Computed values

Task: estimate the r²SCAN+rVV10 result for cubic Ca3MgO [Pm-3m, #221].
Answer: crystallographic density Dx 2.21 g/cm³, energy above the convex hull of competing phases 85 meV per atom, atomisation energy per atom 3.53 eV per atom and D(EF) 0.52 per eV per atom

Task: estimate the r²SCAN result for monoclinic NdMoBO6 [P2_1/c, #14].
Answer: V/N 12.5 Å³ per atom
In experiments on it, the volume is 12.36 Å³/atom (292 K, diffraction).

Q: What does r²SCAN give for NdVO4 [I41/amd] (remark: 4f levels left out)?
A: The calculated V(dE_g/dV) is -1.08 eV, the bandgap shift per unit pressure is 8.6 meV per GPa and the calculated derivative of the smallest direct bandgap with respect to ln V is -1.08 eV.

Task: estimate the r²SCAN result for tetragonal MnFeSn4 [I422, #97].
Answer: crystallographic density Dx 8.08 g/cm³, energy above the convex hull of competing phases 89 meV per atom, atomisation energy per atom 3.39 eV per atom and D(EF) 0.47 per eV per atom

Task: estimate the r²SCAN result for trigonal Ca7Ru16VO48 [P-31m, #162].
Answer: V/N 12.3 Å³ per atom

Task: estimate the r²SCAN result for a neutral Al vacancy in BaAg5Al7 [Imm2].
Answer: ΔM_tot per vacancy 0.00 Bohr magnetons

Task: estimate the r²SCAN result for the B19 Mg0.5Cd0.5(011) surface.
Answer: specific surface energy 0.65 J m-2

Q: What does GGA-PBEsol give for Ca2InN [Cmcm]?
A: The bulk elastic modulus is 48 GPa.